First-principles data

At the rev-vdW-DF2 level, Al3B5N8 (C2) (+3% biaxial strain in the (100) plane) shows a lattice constant a of 10.94 Å, a lattice constant b of 4.802 Å, a lattice constant c of 5.637 Å, a density of 2.852 g/cm³, a mean distance to the nearest neighbour of 1.567 Å and a shortest distance from B to its first shell of neighbours of 1.467 Å. At the DFT-PBEsol level, TaNb2VO10 (P-4, no. 81) (-1.2% biaxial strain in the (001) plane) shows a lattice constant a of 6.755 Å, a lattice constant c of 4.078 Å, a density of 5.155 g/cm³, a mean distance to the nearest neighbour of 1.774 Å, a shortest distance from V to its first shell of neighbours of 1.716 Å and a longest distance from V to its first shell of neighbours of 1.716 Å. According to DFT-PBE, KBiSn2O6 (Amm2, no. 38) has a lattice constant a of 8.255 Å, a lattice constant b of 5.812 Å, a lattice constant c of 5.929 Å, a density of 6.789 g/cm³, a mean distance to the nearest neighbour of 2.155 Å and a shortest distance from K to its first shell of neighbours of 2.906 Å. According to rev-vdW-DF2, CoI2 (P-3m1, no. 164) (at 1 GPa) has a lattice constant a of 3.832 Å, a lattice constant c of 6.075 Å, a density of 6.722 g/cm³, a mean distance to the nearest neighbour of 2.641 Å, a shortest distance from Co to its first shell of neighbours of 2.641 Å and a longest distance from Co to its first shell of neighbours of 2.641 Å. Experimentally, CoI2 (P-3m1) at ambient pressure has a = 3.96 Å and a density of 5.68 g/cm³ (288 to 298 K). According to PBE+U, CsGe3VO9 (P-6c2) has a lattice constant a of 7.148 Å and a lattice constant c of 10.03 Å. At the DFT-PBEsol level, TiSiC2 (P3m1, no. 156) (+1% biaxial strain in the (0001) plane) shows a lattice constant a of 3.210 Å, a lattice constant c of 10.51 Å, a density of 3.540 g/cm³, a mean distance to the nearest neighbour of 1.940 Å, a shortest distance from C to its first shell of neighbours of 1.892 Å and a longest distance from C to its first shell of neighbours of 2.071 Å. At the DFT-r2SCAN level, Hf3C2 (P63/mmc, no. 194) shows a lattice constant a of 3.267 Å, a lattice constant c of 16.31 Å, a density of 12.32 g/cm³, a mean distance to the nearest neighbour of 2.236 Å, a shortest distance from Hf to its first shell of neighbours of 2.210 Å and a longest distance from Hf to its first shell of neighbours of 2.341 Å. According to DFT-PBE, YNi9In2 (P4/mbm, no. 127) has a lattice constant a of 8.220 Å and a lattice constant c of 4.836 Å. In the lab, YNi9In2 (P4/mbm) shows a = 8.216, c = 4.827 Å (superstructure to Ce(Mn0.55Ni0.45)11 type). According to PBE+U, CaGd2OS3 (Pnma) has a lattice constant a of 12.87 Å, a lattice constant b of 3.860 Å and a lattice constant c of 12.09 Å. According to DFT-PBEsol, GeSi2 (Cm, no. 8) (+1.5% biaxial strain in the (001) plane) has a lattice constant a of 20.31 Å, a lattice constant b of 3.961 Å, a lattice constant c of 6.711 Å, a density of 3.334 g/cm³, a mean distance to the nearest neighbour of 2.386 Å and a shortest distance from Ge to its first shell of neighbours of 2.404 Å. According to DFT-PBEsol, ordered Ta0.5Nb0.5Co2 (P-6m2, no. 187) (+1.2% biaxial strain in the (0001) plane) has a lattice constant a of 4.764 Å, a lattice constant c of 7.567 Å, a density of 11.38 g/cm³, a mean distance to the nearest neighbour of 2.476 Å, a longest distance from Ta to its first shell of neighbours of 2.913 Å and a strain normal to the (0001) plane of -0.911 %. According to DFT-PBEsol, NaCl-type LaAs (at 1 GPa) has a lattice constant a of 6.086 Å, a density of 6.301 g/cm³, a mean distance to the nearest neighbour of 3.043 Å and a shortest distance from La to another atom of 3.043 Å. In experiments on LaAs (NaCl type (B1), Fm-3m) at ambient pressure, a = 6.13 Å. At the DFT-PBE level, InNbCSn (P3m1, no. 156) (at 0.5 GPa) shows a lattice constant a of 3.438 Å, a lattice constant c of 8.024 Å, a density of 6.843 g/cm³, a mean distance to the nearest neighbour of 2.219 Å and a mean distance from the Nb site to its first shell of neighbours of 1.899 Å. At the DFT-PBE level, CaGa2Si2O8 (P-3c1) shows a lattice constant a of 5.220 Å, a lattice constant c of 15.18 Å, a density of 3.372 g/cm³ and a mean distance to the nearest neighbour of 1.720 Å. At the DFT-PBE level, In2GeSiO7 (Cm) (+0.75% biaxial strain in the (100) plane) shows a lattice constant a of 6.673 Å, a lattice constant b of 8.925 Å, a lattice constant c of 4.925 Å, a density of 5.136 g/cm³, a mean distance to the nearest neighbour of 1.778 Å and a shortest distance from In to its first shell of neighbours of 2.121 Å. According to DFT-PBE, ordered In0.4Ga0.2Al0.4Sb (R3m, no. 160) (+1% uniaxial strain along [1-100]) has a lattice constant a of 4.547 Å, a lattice constant c of 55.32 Å, a density of 4.872 g/cm³, a mean distance to the nearest neighbour of 2.730 Å, a shortest distance from Ga to its first shell of neighbours of 2.692 Å and a longest distance from Ga to its first shell of neighbours of 2.754 Å.